Au₃Bi₃In₂Sn [P3m1, no. 156] by SevenNet-0 (machine-learned potential) (remark: without LO-TO splitting) => highest optical phonon frequency at Γ 105 cm-1
Pb₂HfTiO₆ [P4/mmm, no. 123], at a pressure of 10 GPa by WC => theoretical electronic band gap 1.6 eV
Na2TiWO6 [P4/mmm] by r2SCAN+rVV10 => theoretical electronic band gap 0.0 eV
cubic cesium cadmium trichloride, (001) in-plane biaxial strain of +1% by DFT (PBEsol) => ρ_calc 4.077 g/cc, mean nearest-neighbor separation 2.825 Å, minimum first-shell distance around Cl 2.588 Å, largest Cl–ligand distance in the first coordination shell 2.630 Å, (001) out-of-plane strain -0.642 %; vs measured: unstrained CsCdCl3 (P63/mmc): density 3.96 g/cm³ (single crystal, measured density)
niobium oxide trichloride [P4₂/mnm, no. 136], (001) in-plane biaxial strain of -1.2% by PBE0 => theoretical electronic band gap 4.4 eV
AlBN₂ [Cm, no. 8], (001) in-plane biaxial strain of -0.5% by DFT (PBE) => lowest optical phonon frequency at Γ (imaginary shown as negative) 129.2 cm-1, average high-frequency dielectric constant 5.128, directionally averaged long-wavelength refractive index 2.264
LN-type zinc metatitanate by LAK => theoretical lowest direct bandgap 3.463 eV; vs measured: ZnTiO3 (R-3): band gap 3.1 eV
WMoN₂ [Imm2, no. 44], -1% uniaxial deformation along [010] by DFT (PBEsol) => near-Fermi-level density of states (DOS, window half-width ≈ 0.2 eV) 0.406 states/eV per atom, elastic strain energy 2.196 meV/atom, axial stress under uniaxial loading (tensile positive) -7.142 GPa
PtPdSi2 [P21] by PET-OMat-S (machine-learned potential) (remark: without LO-TO splitting) => highest optical phonon frequency at Γ 396 cm-1
Ni₂OSI₂ [Pmm2, no. 25], [010]–[001] shear strain: +2.4% by rev-vdW-DF2 => near-Fermi-level density of states (DOS, window half-width ≈ 0.2 eV) 0.553 states/eV per atom, elastic strain energy 0.132 meV/atom, shear stress τ 0.082 GPa
MgZnO₂ [P3m1, no. 156], (10-10) in-plane biaxial strain of -3% by DFT (PBEsol) => lowest optical phonon frequency at Γ (imaginary shown as negative) 80.18 cm-1, average high-frequency dielectric constant 4.081, directionally averaged long-wavelength refractive index 2.020
NiPt [Imm2, no. 44] by MACE-MPA-0 (machine-learned potential) => formation energy -0.1 eV atom⁻¹; vs measured: NiPt (P4/mmm): formation enthalpy -19 kJ/mol (298 K, calorimetry)
Ba₃Ti₂SnO₉ [Cmmm, no. 65], +2.4% axial strain along [100] at fixed cross-section by DFT (r2SCAN) (remark: doubtful) => hole conductivity effective mass (directional harmonic mean) 1.274 m₀
W₂Mo₂Se₃Te₅ [P3m1, no. 156], +2% uniaxial deformation along [0001] by rev-vdW-DF2 => hole conductivity effective mass (directional harmonic mean) 0.770 m₀, elastic strain energy 1.068 meV/atom, axial stress under uniaxial loading (tensile positive) 0.778 GPa
NbWV₂O₈ [Cmm2, no. 35], NSP calculation by DFT (LDA) (remark: doubtful: it includes the strain energy of another functional's geometry) => ΔE with respect to the FM-initialized state -1.17 meV per V atom
Sn4S5Se3 [Cm], Cm order with 50% unlike pairs by PET-OMAD-S (machine-learned potential) (remark: doubtful: it includes the strain energy of another functional's geometry) => formation energy -0.4 eV atom⁻¹
TaVO₅ [I4mm, no. 107] by DFT (PBEsol) => atomic volume 17 Å3/atom; vs measured: TaVO5 (Pnma): volume 16.19 Å³/atom (diffraction)
MoSSe [P6₃mc, no. 186] by PBE+D3(BJ) => atomic volume 18 Å3/atom
Y2PTe2O [P-3m1] by MACE-MPA-0 (machine-learned potential) => lowest optical phonon frequency at Γ (imaginary shown as negative) 66.47 cm-1
GaAlSb₂ [R3m, no. 160], at a pressure of 3 GPa by PBE0@PBE => theoretical electronic band gap 1.7 eV
ZrW₂MoN₄ [P2/m, no. 10], (001) in-plane biaxial strain of -1% by DFT (PBEsol) => theoretical electronic band gap 0.0 eV
MnFePtCo [Pmmm, no. 47], (100) in-plane biaxial strain of -0.5% by DFT (PBE) => magnetic moment per atom 0.0 μB per atom
Pb2ZrRuO6 [P4/mmm] by revTPSS => magnetic moment per atom 0.2 μB per atom
rock-salt zirconium(III) nitride by DFT (r2SCAN) (remark: without LO-TO splitting) => highest optical phonon frequency at Γ 488 cm-1
InAlO3 [P63/mmc] by DFT (PBEsol) => lowest optical phonon frequency at Γ (imaginary shown as negative) 91.03 cm-1, average high-frequency dielectric constant 3.954
SnSi₅ [P3m1, no. 156] by DFT (PBE) => atomic volume 23 Å3/atom
Nb₆AlSiC₄ [P-6m2, no. 187], [11-20]–[1-100] shear strain: +1.5% by DFT (PBEsol) => near-Fermi-level density of states (DOS, window half-width ≈ 0.4 eV) 0.371 states/eV per atom, elastic strain energy 1.217 meV/atom, shear stress τ 1.925 GPa
GeSiO₄ [Pmn2₁, no. 31], [001]–[100] shear strain: +1.5% by DFT (PBEsol) => mean nearest-neighbor separation 1.808 Å, minimum first-shell distance around Si 1.782 Å, largest Si–ligand distance in the first coordination shell 1.822 Å
zinc-blende indium monobismuthide by DFT (PBE) => atomic volume 40 Å3/atom; vs measured: InBi (P4/nmm): volume 29.88 Å³/atom (diffraction)
Na₂TaNbO₆ [R-3, no. 148] by DFT (PBEsol) (remark: without LO-TO splitting) => highest optical phonon frequency at Γ 922 cm-1
Sn2Ge5Si5 [P1] by GFN1-xTB (tight binding) => bulk modulus 71 GPa
NbMoCN [C2, no. 5], (001) in-plane biaxial strain of -1% by SevenNet-0 (machine-learned potential) => elastic strain energy 2.945 meV/atom, mean in-plane stress (negative in compression) -4.355 GPa